DFT results

TASK gives BeZn3S2Se2 (space group Cmm2, No. 35) (-1% biaxial strain in the (001) plane) a calculated lowest direct bandgap of 3.758 eV.
r²SCAN predicts that WHf2S2Se4 (space group C2, No. 5) has a density of electronic states g(E) within roughly 0.2 eV on either side of the Fermi level of 0.615 states/eV per atom.
GFN1-xTB (tight binding) predicts that InGaBAlP4 (space group Pm, No. 6) (-3.6% uniaxial strain along [001]) has a mean atomic volume of 20.1 Å³ per atom.
TASK predicts that Ag2ZnSiS2TeSe (space group P1) has a harmonic mean of the directional hole effective masses of 0.948 m_e.
HSE predicts that Y4RuNi3 (space group P4/mmm) has a mean atomic volume of 19.2 Å³ per atom.
When unstrained CdZnSe2 (alloy, F-43m) is measured, the band gap is 2.1 eV (experimental value quoted from Adachi's 2009 compilation). TASK predicts that CdZnSe2 (space group P-4m2) (+2% biaxial strain in the (001) plane) has a calculated lowest direct bandgap of 2.235 eV.
rev-vdW-DF2 gives Ba2Hg (space group I4/mmm) a lowest optical phonon frequency at Γ (imaginary shown as negative) of 57.71 1/cm.
GGA-PBEsol gives AgHg2GaTe4 (space group I-42m, No. 121) a C44 of 22.33 GPa, a Poisson's ratio from the Hill-averaged bulk and shear moduli of 0.343, a longitudinal wave speed c_L in a polycrystal of 3.071 km/s, a polycrystalline transverse sound velocity of 1.500 km/s and a Θ_D (elastic) of 157.8 K.
GGA-PBEsol gives TiAu4 (space group I4/m, No. 87) (remark: without LO-TO splitting) a maximum zone-center phonon frequency (no LO-TO splitting) of 208 1/cm.
r2SCAN+rVV10 gives ZrCu4Ga (space group F-43m) a mean atomic volume of 13.6 Å³ per atom.
MACE-MPA-0 (machine-learned potential) predicts that Cu3ZnAl2 (space group P4/mmm, No. 123) (remark: without LO-TO splitting) has a maximum zone-center phonon frequency (no LO-TO splitting) of 296 1/cm.
vdW-DF3-opt2 gives HfTaTi3Ir (space group R3m, No. 160) a density of electronic states g(E) within roughly 0.4 eV on either side of the Fermi level of 0.985 states/eV per atom and a mixing enthalpy with respect to R-3m Ta2Ti3Ir and R-3m Hf2Ti3Ir of -1.975 meV/atom.
r²SCAN predicts that HfPt2Au (space group I4/mmm) (+0.5% biaxial strain in the (001) plane) has a lowest optical phonon frequency at Γ (imaginary shown as negative) of 108.7 1/cm.
When BeTe (F-43m) is measured, the band gap is 2.8 eV (indirect). DD-r2SCANH gives zinc-blende BeTe a calculated band gap of 3.03 eV.
HSE gives Cu2P (space group Fm-3m) a mean atomic volume of 13.8 Å³ per atom.
rVV10 gives SnBi4Se7 (space group P-3m1, No. 164) a Voigt–Reuss–Hill shear modulus of 22.94 GPa, an E_Hill of 57.81 GPa, a C11 of 82.47 GPa, a C12 of 24.28 GPa and a C13 of 26.96 GPa.